Simulation summary

| Crystal | Symmetry | Case | lab value | Method | Remark | Theoretical bandgap energy [eV] |
|---|---|---|---|---|---|---|
| MnS | I-4m2, no. 119 | +1% (001) biaxial strain | - | DFT (PBEsol) | - | 0.76 |
| ZnCd2SeTe2 | P3m1, no. 156 | +1.5% (0001) biaxial strain | - | DFT (PBEsol) | - | 0.40 |
| ZnCdSe2 | R3m, no. 160 | - | ZnCdSe2 (alloy, F-43m): band gap 2.1 eV (experimental value quoted from Adachi's 2009 compilation) | DFT (PBEsol) | - | 0.62 |
| HgBrI | P-4m2, no. 115 | - | HgBrI (alloy, Cmc21): band gap 2.7 eV (approximate absorption edge from UV-vis diffuse reflectance) | GW (G0W0@PBE) | - | 1.66 |
| VZrHf2O8 | Cmmm, no. 65 | -3.6% (001) biaxial strain | - | hybrid DFT (HSE06) | - | 2.84 |
| beta-Y2Si2O7 | - | shear strain of +2.25% between the [010] and [100] directions | - | PBEsol0 | - | 7.14 |
| B2 MgAg | Pm-3m | +1.5% uniaxial strain along [110] | unstrained MgAg (Pm-3m): band gap 0 eV (metallic, no gap) | PBE+SOC | - | 0.00 |
| matlockite-type SrFBr | - | - | - | B3LYP | - | 6.85 |
| simple cubic Sb | - | - | Sb (amorphous): band gap 0.1 eV | BLYP | - | 0.00 |
| Lu2CdS4 | Fd-3m | +1.6% biaxial strain in the (001) plane | unstrained Lu2CdS4 (Fd-3m): band gap 2.5 eV (powder, 300 K, optical) | HSE06@PBE | - | 2.14 |
| HgMnSe2 | R3m, no. 160 | - | - | DFT (PBE) | not the ground state | 0.00 |
| SnTiSr2O6 | P4/mmm, no. 123 | +1% strain along [100], no Poisson relaxation | - | DFT (PBEsol) | - | 2.81 |
| Ni8Ge3Si5 | Cm, no. 8 | uniaxial [010] strain of -2.4% | - | DFT (PBEsol) | - | 0.00 |
| SnSe2 | I-42d, no. 122 | constrained to the SnS2 lattice | unstrained SnSe2 (P-3m1): band gap 1.05 eV (approximate value) | PBE+D3 | - | 0.86 |
| TaVO4 | P21/c | - | - | DFT (PBEsol) | - | 0.00 |
| ZnNaO4 | P2/m, no. 10 | uniaxial [010] strain of +0.75% | - | DFT (PBEsol) | - | 0.00 |
| SnHfZr2Te8 | - | freestanding sheet, in-plane strain: +0.8%, biaxial | - | DFT (PBE) | - | 0.00 |
| GeSi5 | P2/m, no. 10 | under 1 GPa pressure | - | HSE06@PBE | - | 1.08 |
| MoSTe | R3m, no. 160 | - | - | optB88-vdW | - | 0.44 |
| GeSi2O6 | C222 | at 3 GPa | - | PW91 | - | 4.77 |
| ScLa3O6 | Amm2, no. 38 | - | - | DFT (PBE) | - | 3.71 |
| AgNaO | I4/mmm, no. 139 | - | - | PBEsol+D3 | - | 1.25 |
| Na2KS3 | Amm2 | +0.75% uniaxial strain along [100] | - | vdW-DF-cx | - | 1.08 |
| Ru2LaP2 | I4/mmm, no. 139 | - | band gap 0 eV (a metal, no gap) | DFT (LDA) | - | 0.00 |
| PbSiF6 | R-3, no. 148 | +1% (10-10) biaxial strain | - | HSE06@PBE | - | 7.32 |
| ZrTiSi2 | Pmn21 | -4.5% biaxial strain in the (001) plane, other dimensions held | - | DFT (PBE) | - | 0.00 |
| Ti2WHfC4 | C2/m, no. 12 | - | - | DFT (r2SCAN) | - | 0.00 |
| AlBiO3 | Pm-3m | on the lattice of TiBiO3 | - | hybrid DFT (HSE06) | - | 2.18 |
| SnAu2Ag | Pmm2, no. 25 | +3.6% strain along [010], no Poisson relaxation | - | DFT (PBEsol) | - | 0.00 |
| Mo3WN2 | Imm2, no. 44 | -1.6% (100) biaxial strain | - | DFT (PBE) | - | 0.00 |
| CuTlSe2 | I-42d | -2.25% biaxial strain in the (110) plane, other dimensions held | - | DFT (PBEsol) | - | 0.00 |
| Ti3NbO8 | Pmm2, no. 25 | +2.4% equibiaxial strain in (010), other strain components zero | - | PW91 | - | 0.00 |